{"formula": "B4 Nb1 Ta2", "sg": "Immm", "xc": "DFT (r2SCAN)", "remark": "doubtful: it includes the strain energy of another functional's geometry", "formation energy from the elements [eV per atom]": -0.83}
{"formula": "Ag1 F6 Rb2 Rh1", "sg": "Fm-3m", "xc": "DFT (r2SCAN)", "formation energy from the elements [eV per atom]": -2.28}
{"formula": "C1 Si6 Ta10", "sg": "P-31m", "xc": "vdW-DF3-opt1", "remark": "doubtful: it includes the strain energy of another functional's geometry", "formation energy from the elements [eV per atom]": -0.62}
{"formula": "Zr6AlGaP", "sg": "P-6", "xc": "MACE-MPA-0 (machine-learned potential)", "formation energy from the elements [eV per atom]": -0.67}
{"formula": "Ir1 Ti1 V3 Zr1", "sg": "R3m", "xc": "hybrid DFT (HSE06)", "formation energy from the elements [eV per atom]": -0.49}
{"formula": "CsIF6", "sg": "R-3", "xc": "DFT (PBEsol)", "formation energy from the elements [eV per atom]": -2.06}
{"formula": "RbTaCl6", "sg": "C2/m", "expt.": "RbTaCl6 (phase not stated): formation enthalpy -1363.9 kJ/mol (single crystal, 298 K)", "xc": "hybrid DFT (HSE06)", "formation energy from the elements [eV per atom]": -1.65}
{"formula": "Ga2 In2 La2 O1", "sg": "I4/mmm", "xc": "DFT (PBEsol)", "formation energy from the elements [eV per atom]": -0.85}
{"formula": "Cu1 In1 O5 Sc2", "sg": "P3m1", "xc": "r²SCAN+rVV10", "formation energy from the elements [eV per atom]": -2.52}
{"formula": "Cu3SbS4", "sg": "Amm2", "case": "Imm2 order", "expt.": "Cu3SbS4 (I-42m): formation enthalpy -248 kJ/mol (powder, 298 K, EMF)", "xc": "BLYP", "remark": "doubtful: it includes the strain energy of another functional's geometry", "formation energy from the elements [eV per atom]": -0.16}
{"formula": "Al1 Ni1 Pd1 Si1 Sr1", "sg": "Pma2", "xc": "DFT (PBEsol)", "formation energy from the elements [eV per atom]": -0.64}
{"formula": "Au2 Ni1 Sn1", "sg": "P4/mmm", "xc": "DFT (r2SCAN)", "formation energy from the elements [eV per atom]": 0.11}
{"formula": "CaCuZnGe2", "sg": "I-4m2", "xc": "DFT (PBEsol)", "formation energy from the elements [eV per atom]": -0.41}
{"formula": "Cd3Mg4SSe6", "sg": "Cm", "xc": "DFT (PBEsol)", "formation energy from the elements [eV per atom]": -0.95}
{"formula": "Mg1 Pb1 Sn1 Te3", "sg": "Imm2", "xc": "DFT (LDA)", "remark": "doubtful: it includes the strain energy of another functional's geometry", "formation energy from the elements [eV per atom]": -0.45}
{"formula": "Mo3 Sb2 V3", "sg": "R32", "xc": "rSCAN", "remark": "doubtful: it includes the strain energy of another functional's geometry", "formation energy from the elements [eV per atom]": -0.16}
{"formula": "Ag1 Br6 Ti1", "sg": "P-1", "xc": "DFT (PBEsol)", "formation energy from the elements [eV per atom]": -0.91}
{"formula": "Ag3InSn2", "sg": "P6/mmm", "xc": "DFT (LDA)", "remark": "doubtful: it includes the strain energy of another functional's geometry", "formation energy from the elements [eV per atom]": 0.05}
{"formula": "InGeS3", "sg": "P-31m", "xc": "rev-vdW-DF2", "formation energy from the elements [eV per atom]": -0.53}
{"formula": "S1 Se3 Sn5 Te1", "sg": "R3m", "xc": "DFT (LDA)", "remark": "doubtful: it includes the strain energy of another functional's geometry", "formation energy from the elements [eV per atom]": -0.45}
{"formula": "Mo2 N1 V1", "sg": "P63/mmc", "xc": "DFT (r2SCAN)", "remark": "doubtful: it includes the strain energy of another functional's geometry", "formation energy from the elements [eV per atom]": -0.01}
{"formula": "SrCa2Ga4O9", "sg": "R32", "xc": "MACE-MPA-0+D3(BJ) (machine-learned potential)", "formation energy from the elements [eV per atom]": -2.43}
{"formula": "Cd1 Hg1 Se3 Te1 Zn2", "sg": "Cc", "xc": "PET-OMat-S (machine-learned potential)", "formation energy from the elements [eV per atom]": -0.49}
{"formula": "Ca1 Ga1 Ir2 Y1", "sg": "Imm2", "xc": "DFT (LDA)", "remark": "doubtful: it includes the strain energy of another functional's geometry", "formation energy from the elements [eV per atom]": -0.72}